{"formula": "RbReO4", "sg": "I41/amd", "xc": "HSE06", "calculated band gap [eV]": 5.89}
{"formula": "Ba2CuO2Cl", "sg": "R-3m", "xc": "DD-r²SCANH with spin-orbit coupling", "calculated band gap [eV]": 5.07}
{"formula": "SmSI-type hafnium chloronitride", "experimental value": "band gap 3.5 eV (β, indirect, approximate)", "xc": "HSE06", "calculated band gap [eV]": 3.22}
{"formula": "Sm2Mg5Ni2Cd", "sg": "P4/m", "xc": "r2SCAN", "remark": "4f levels left out", "calculated band gap [eV]": 0.00}
{"formula": "orthorhombic lithium indium disulfide", "experimental value": "band gap 3.57 eV (orthorhombic, direct)", "xc": "an optimally tuned hybrid with spin-orbit coupling", "calculated band gap [eV]": 4.01}
{"formula": "K2AgVCl6", "sg": "C2/m", "xc": "HSE06", "calculated band gap [eV]": 2.60}
{"formula": "Ca(N3)2 (calcium diazide)", "sg": "Fddd", "xc": "HSE06", "calculated band gap [eV]": 4.77}
{"formula": "HoScO3 (holmium scandium oxide)", "sg": "Cmcm", "experimental value": "HoScO3 (Pnma): optical gap 5.95 eV (extrapolated as a direct gap, at an unstated temperature, by spectroscopic ellipsometry, on a film)", "xc": "HSE06", "remark": "4f levels left out", "calculated band gap [eV]": 3.82}
{"formula": "Cs4MnPF3", "sg": "P4/nmm", "xc": "r2SCAN", "calculated band gap [eV]": 0.62}
{"formula": "CsNaHfTe3", "sg": "C2/c", "xc": "HSE06", "calculated band gap [eV]": 1.67}
{"formula": "K2ZnPb", "sg": "Cmcm", "xc": "HSE06", "calculated band gap [eV]": 0.48}
{"formula": "Ca3InGeI5", "sg": "P3m1", "xc": "HSE06", "calculated band gap [eV]": 1.15}
{"formula": "ZnAuF5", "sg": "P-1", "xc": "r2SCAN", "calculated band gap [eV]": 2.14}
{"formula": "Cs2AgAlC6", "sg": "Imm2", "xc": "evGW0", "calculated band gap [eV]": 5.65}
{"formula": "MnPt2B", "sg": "C2/m", "xc": "PBE", "calculated band gap [eV]": 0.00}
{"formula": "Rb2AgVSe4", "sg": "Fddd", "xc": "r2SCAN", "calculated band gap [eV]": 1.27}
{"formula": "CsBi2CdO6", "sg": "P-1", "xc": "HSE06", "calculated band gap [eV]": 1.70}
{"formula": "LiMn4N5", "sg": "I4/m", "xc": "r2SCAN", "calculated band gap [eV]": 0.00}
{"formula": "LiVH3", "sg": "R-3c", "xc": "r2SCAN", "calculated band gap [eV]": 2.25}
{"formula": "LiTaIrIn", "sg": "F-43m", "xc": "HSE06", "calculated band gap [eV]": 1.56}
{"formula": "AgHSe", "sg": "Ama2", "xc": "HSE06", "calculated band gap [eV]": 1.29}
{"formula": "PbEuO2Cl", "sg": "Cmcm", "xc": "r²SCAN+rVV10", "calculated band gap [eV]": 0.00}
{"formula": "Zr2Cr3B14", "sg": "P-6m2", "xc": "r2SCAN", "calculated band gap [eV]": 0.00}
{"formula": "MnRhPdSb", "sg": "F-43m", "xc": "r2SCAN", "calculated band gap [eV]": 0.00}